Simulation summary

crystal	symmetry	case	theory	average volume per atom [Å3/atom]	observed
PbTiO2S	Pmm2	at 9 GPa	PBEsol	14.3	-
PtNi₃Ge₂Si₂	P4mm	-	SevenNet-l3i5 (machine-learned potential)	13.3	-
diamond-cubic Ge	Fd-3m	-	LDA	22.3	volume 22.64 Å³/atom (298 K, diffraction)
Sn₃Si₅Ge₈	Cm	Cm order with 46% unlike pairs	PET-OMat-S (machine-learned potential)	24.7	-
TaPtAl2	I4/mmm	-	PET-OMat-S (machine-learned potential)	16.0	-
Al3AsSb2	Cc	-	PET-OMat-S (machine-learned potential)	27.8	-
InGaAlP3	Cm	+1.6% biaxial strain in the (100) plane	PBEsol	22.3	-
MgSnO2	P4mm	-	LDA	16.6	-
rutile ZnF₂	-	-	PBE+U	11.9	volume 11.56 Å³/atom (diffraction)
Pt₂ZnAg	P4/mmm	-1% biaxial strain in the (001) plane	PBE	15.6	-
CsMn₂P₂	I4/mmm	-	PBEsol	20.4	volume 23.87 Å³/atom (diffraction)
Al₂SeS	R3m	R3m order with 0% unlike pairs	PBE+D3(BJ)	22.9	-
Co₂PF	R3m	-	rev-vdW-DF2	12.0	-
InGa₃N₄	Cm	-	LDA	12.0	-
Cd₂LiGe	F4̄3m	-	r2SCAN+D3(BJ)	18.9	-
Ba₈NBi₄F	C2/m	-	PET-MAD-S 1.6 (machine-learned potential)	38.5	-